Calculated properties

PtAu<sub>4</sub>Ag (Cmmm, #65) by r²SCAN => electronic DOS in a window of about ±0.4 eV centered on the Fermi energy 0.279 states/eV per atom
NaLa<sub>2</sub>TlSe<sub>2</sub>S<sub>2</sub> (P2/m, #10) by r²SCAN => mean atomic volume 29.6 Å³/atom
SrPtGa (11-20) (P-6m2, #187), 4.3-Å-thick slab by r²SCAN => ⟨d<sub>NN</sub>⟩ 2.673 Å, film thickness measured between the outermost atomic centers 3.180 Å, shortest interatomic contact 2.452 Å
TiPdPb (F-43m, #216), neutral Ti-on-Pd antisite (Ti<sub>Pd</sub>), simulation box of 24 atoms by PBEsol+SOC (remark: doubtful: the moment doesn't fit the electron count, so bands are partly filled on this k-mesh) => M<sub>tot</sub> per cell 3.554 Bohr magnetons, largest local magnetic moment (spin contribution) 0.985 Bohr magnetons, maximum on-site orbital magnetic moment (absolute value) 0.024 Bohr magnetons
Ba4Ga2O (P21/m), neutral Ga vacancy (6-fold site), 28-atom cell by r2SCAN+SOC => electronic DOS in a window of about ±0.4 eV centered on the Fermi energy 0.708 states/eV per atom
Fe<sub>5</sub>CoNi<sub>4</sub> (110) (P4/m, #83), 7.9-Å-thick slab by PBEsol+DMFT => largest persistent d-electron local moment in the paramagnet 2.804 Bohr magnetons, maximum equal-time d-shell moment 2.920 Bohr magnetons
HfTa<sub>2</sub>Al<sub>2</sub>, (100) thin film, ≈11-Å-thick layer with the outermost Al substituted by Mg, indices in the ordered crystal's lattice basis by HSE06 => workfunction 3.80 eV
ZnSn<sub>4</sub> (010) (Ccce, #68), 11.8-Å-thick slab by r²SCAN => calculated electronic band gap 0.00 eV
Cd<sub>6</sub>SSe<sub>4</sub>Te (100) (C2, #5), 12.9-Å-thick slab by HSE06 => ⟨d<sub>NN</sub>⟩ 2.602 Å, film thickness measured between the outermost atomic centers 11.26 Å, shortest interatomic contact 2.495 Å
ε-InSe (P-6m2, #187), two-dimensional structure, 1 ML by optB88-vdW => E<sub>vac</sub> − E<sub>CBM</sub> 4.66 eV [measured: InSe (layered, R3m): electron affinity = 4.45 eV (few layers)]
CuSnBiSe<sub>3</sub> (P2<sub>1</sub>/m, #11), neutral Cu-on-Sn antisite (Cu<sub>Sn</sub>), simulation box of 24 atoms by r²SCAN => M<sub>tot</sub> per cell 1 Bohr magnetons, largest local magnetic moment (spin contribution) 0.231 Bohr magnetons
Li<sub>2</sub>SrCaMg<sub>2</sub>Si<sub>2</sub>N<sub>6</sub> (C2, #5) by GGA-PBEsol => average distance between Ca and its 4 nearest neighbours 2.483 Å, average distance between Sr and its 4 nearest neighbours 2.624 Å
RbLi2SbBr6 (R-3), (11-20) surface, 10.3 Å film by EV93 => calculated electronic band gap 2.74 eV
Mg<sub>6</sub>MnGa<sub>2</sub> (10-10) (P-62m, #189), 20.8-Å-thick slab by MS1 (remark: not the ground state) => workfunction 3.78 eV
Ag<sub>8</sub>Cu, (100) thin film, slab thickness ca. 9 Å, Miller indices {731} in the underlying cubic lattice, Zn substitution at the outermost Ag positions by WC => electronic DOS in a window of about ±0.2 eV centered on the Fermi energy 0.264 states/eV per atom
InAlSe<sub>3</sub> (R3m, #160), two-dimensional structure, 1 ML by HSEsol => m<sub>e</sub>* 0.18 m₀